First-principles data

Calculations on LiH (Fm-3m) (on the r2SCAN structure) with diffusion Monte Carlo yield a cohesive energy E_coh of 2.46 eV per atom. As measured, LiH (Fm-3m) has a cohesive energy of 2.49 eV per atom (with the zero-point energy taken out).
With r2SCAN+rVV10, we obtain for orthorhombic ZnSb (Pbca) a cohesive energy E_coh of 2.29 eV per atom.
With r2SCAN+rVV10, we obtain for cubic TlI a cohesive energy E_coh of 2.62 eV per atom. As measured, it has a cohesive energy of 98.9 kcal/mol (CsCl type).
Calculations on tetragonal Eu1 Ge1 Li2 S4 (I-42m) with r2SCAN+rVV10 yield a cohesive energy E_coh of 4.18 eV per atom.
Calculations on monoclinic Cl1 Nb1 O8 Pb2 Se2 (P21) with r2SCAN+rVV10 yield a cohesive energy E_coh of 4.65 eV per atom.
With r2SCAN+rVV10, we obtain for 2H-WSe2 (P63/mmc) a cohesive energy E_coh of 5.21 eV per atom. Measurements on WSe2 (P63/mmc) find a cohesive energy of 5.13 eV per atom (heats of formation).
With r2SCAN meta-GGA, we obtain for rock-salt RbH (Fm-3m) a cohesive energy E_coh of 1.80 eV per atom. As measured, it has a cohesive energy of 82.8 kcal/mol (298 K).
With r2SCAN meta-GGA, we obtain for helvite (Be3Mn4Si3O12S) a cohesive energy E_coh of 5.86 eV per atom.